DFT results

Calculations on ZrFe4Au (space group F-43m) (-1% biaxial strain in the (001) plane) with EAM (force field) (remark: without LO-TO splitting) yield a top optical phonon of 424 cm-1.

With rSCAN, we obtain for cubic ZrO2 (space group Fm-3m) a calculated band gap of 3.92 eV. Experimentally, ZrO2 (Fm-3m) has a band gap of 5.8 eV (cubic fluorite, indirect).

Calculations on ZnInGaTe3S (space group P1) with PBEsol (remark: doubtful) yield a mean electron mass of 0.21 m_e.

With r2SCAN, we obtain for LaPdPb₂Si (space group I4mm, #107) (on the lattice of LaPdGe2Si) a density of states within about 0.2 eV of the Fermi level of 0.227 states/eV per atom.

Calculations on ScPd₂Ag (space group P4/mmm, #123) with PBEsol yield a bulk modulus of 152 GPa.

With MACE-MPA-0 (machine-learned potential), we obtain for CuInGa₄O₈ (space group F-43m, #216) a Poisson's ratio (Hill average) of 0.331, a longitudinal speed of sound in a polycrystal of 6.065 km/s, a transverse speed of sound in a polycrystal of 3.047 km/s and an elastic Debye temperature of 453.0 K.

Calculations on HfTa₂C₃ (space group P-3m1, #164) with MACE-MPA-0 (machine-learned potential) yield a volume of 13.6 Å³/atom.

Calculations on ordered MgS₀.₆Se₀.₄ (space group Cm, #8) (+2.4% biaxial strain in the (001) plane) with PBEsol yield an energy relative to the unstrained cell of 4.871 meV/atom and a mean in-plane stress, positive in tension of 1.330 GPa.

Calculations on CaClI (space group C2/m) with r²SCAN+D3(BJ) yield a volume of 34.4 Å³/atom.

With LDA+SOC, we obtain for Ru₄RhAg (space group P-6m2, #187) a calculated band gap of 0.00 eV.

With BLYP, we obtain for Ta₃NbAs₄O₄ (space group P1, #1) a density of states within about 0.4 eV of the Fermi level of 0.390 states/eV per atom.

Calculations on KNa2As (space group Fm-3m) with PET-OMat-S (machine-learned potential) yield a bulk modulus of 20 GPa.

Calculations on NaZnCl₃ (space group Cmc2₁, #36) with HSE06+D3(BJ) yield a mean electron mass of 0.43 m_e.

With r2SCAN, we obtain for NiAu₄Ag (space group P4/mmm, #123) (+1.5% shear strain between [100] and [001]) a density of states within about 0.2 eV of the Fermi level of 0.444 states/eV per atom, an energy relative to the unstrained cell of 0.502 meV/atom and a shear stress of 0.691 GPa.

With r2SCAN, we obtain for Al2NP (space group Pmn21) a volume of 14.6 Å³/atom.

Calculations on Y4In3GaSe2 (space group Pm) (+2.4% uniaxial strain along [010]) with r²SCAN+SOC yield a volume of 25.3 Å³/atom.

With rVV10, we obtain for Hf₃S₄Te₂ (space group C2/m, #12) a bulk modulus of 29 GPa.

With HSE06, we obtain for Ga3BNSb3 (space group Amm2) a calculated band gap of 0.00 eV.

Calculations on cinnabar-type mercury(II) selenide (space group P3₂21, #154) (+3% biaxial strain in the (11-20) plane, other dimensions held) with r²SCAN+D3(BJ) yield an energy relative to the unstrained cell of 7.449 meV/atom and a mean in-plane stress, positive in tension of 1.362 GPa.

Calculations on Ir₂ZnSi (space group P4/mmm, #123) with r2SCAN (remark: doubtful) yield a mean Fermi velocity of 6.512 10⁵ m/s and a resistivity times mean free path, ρλ (along c) of 8.335 10⁻¹⁶ Ω m².

Calculations on Ru₂Ni (space group C2/c, #15) with HSE06 yield an energy of formation of 0.15 eV/atom.

With PBEsol, we obtain for Y₃As₂Bi (space group P-3m1, #164) a lowest optical phonon at the zone centre (negative if imaginary) of 83.78 cm⁻¹.

Calculations on Cs₂H₂FI₃ (space group Fmm2, #42) with r2SCAN yield a volume of 40.0 Å³/atom.

With CHGNet 0.3.0 (machine-learned potential), we obtain for CuO (space group P42/mmc) (remark: without LO-TO splitting) a top optical phonon of 409 cm-1. Experiment gives CuO (monoclinic tenorite, C2/c) a highest zone-centre phonon of 633.5 cm⁻¹ (powder, in situ Raman).